At the PBEsol+DMFT level, cubic Fe3Ge (space group Pm-3m, #221) shows a largest lasting moment of a d shell in the paramagnet of 1.750 μB, a largest instantaneous moment of a d shell of 2.310 μB and a mass enhancement of the quasiparticles of 4.685.

According to PET-OMAD-S (machine-learned potential), TaAgCu4 (space group F-43m) has a lowest optical phonon at the zone centre (negative if imaginary) of 79.69 cm⁻¹.

At the r²SCAN level, tetragonal CaY2Pt3 (space group P4/mmm, #123) shows a resistivity from phonons at 300 K (in the basal plane) of 8.273 μΩ cm, a resistivity from phonons at 300 K (along c) of 8.613 μΩ cm, an electron-phonon coupling constant λ of 0.253 and an electrons' mean free path at 300 K of 13.59 nm.

At the r²SCAN level, Ag2InGaO4 (space group Pmma) shows a mean electron mass of 0.32 electron masses.

According to GGA-PBEsol, monoclinic InGaS2Te (space group Cc, #9) has a mean electron mass of 0.22 electron masses.

According to HSE, orthorhombic FePt3B2 (space group Fmm2, #42) (on the lattice of FeNi3B2) has a net moment of 0.4 μB per atom.

At the r2SCAN+D3(BJ) level, CIN (space group R3m) (at 2 GPa) (remark: without LO-TO splitting) shows a top optical phonon of 2223 cm⁻¹. Experimentally, CIN (R3m) at ambient pressure has a highest zone-centre phonon of 2172 cm⁻¹ (78 K, Raman).

According to AM05, Ag3VTe4 (space group P-43m) has a volume of 32 Å³ per atom.